DFT results

Q: What does DFT (LDA) give for Sr3CaZn2N4 (Amm2, #38)?
A: The computed bandgap is 0.8 eV.

Q: What does revTPSS give for GeSiC2 (R3m) (-3.6% biaxial strain in the (11-20) plane, other dimensions held)?
A: The computed bandgap is 0.0 eV.

When unstrained CdS (sphalerite, F-43m) is measured, the band gap is 2.42 eV (298 K).
Task: estimate the HSE06@PBE result for zinc-blende cadmium sulfide (F-43m, #216) (biaxially strained by -1.2% in the (001) plane).
Answer: computed bandgap 2.0 eV

Q: What does DFT-HSE06 give for ordered Ge0.25Si0.75 (P3m1, #156) (biaxially strained by +0.8% in the (0001) plane)?
A: The computed bandgap is 1.2 eV.

Q: What does DFT-PBE give for Ir2RhAg (P3m1, #156)?
A: The computed bandgap is 0.0 eV.

In experiments on MgSe (zinc blende, F-43m), the band gap is 4.05 eV (300 K).
Q: What does HSE06@PBE give for rock-salt MgSe (Fm-3m)?
A: The computed bandgap is 2.7 eV.

Measurements on CaZn2Sb2 (P-3m1) find a band gap of 0.26 eV (polycrystal, thermal gap from the Seebeck maximum).
Task: estimate the DFT-r2SCAN result for CaZn2Sb2 (P-3m1, #164) (remark: doubtful: the gap is so narrow that the bands may be crossed or inverted).
Answer: computed bandgap 0.1 eV

Q: What does DFT-PBEsol give for GaBP2 (P3m1, #156) (biaxially strained by +1% in the (0001) plane)?
A: The computed bandgap is 0.3 eV.

Task: estimate the DFT-PBEsol result for BAlN2 (R3m, #160).
Answer: computed bandgap 3.0 eV

Task: estimate the PBEsol0 result for Al2AsP (P-4m2).
Answer: computed bandgap 2.5 eV

Task: estimate the HSE06@PBE result for InAlO3 (R3m) (-0.5% biaxial strain in the (0001) plane).
Answer: computed bandgap 4.0 eV

Task: estimate the DFT-PBE result for Hf2CN (P4/mmm).
Answer: computed bandgap 0.0 eV

Q: What does DFT (LDA) give for L10 NiCu (P4/mmm)?
A: The computed bandgap is 0.0 eV.

As measured, unstrained ZnSe (zincblende, F-43m) has a band gap of 2.67 eV.
Q: What does GW (G0W0 from PBEsol) give for zinc-blende ZnSe (F-43m) (-2.4% uniaxial strain along [001])?
A: The computed bandgap is 2.3 eV.

Q: What does DFT (LDA) give for nickel monosilicide (Pnma, #62) (constrained to the PtSi lattice)?
A: The computed bandgap is 0.0 eV.

Q: What does LAK give for TaW2 (Fmmm, #69)?
A: The computed bandgap is 0.0 eV.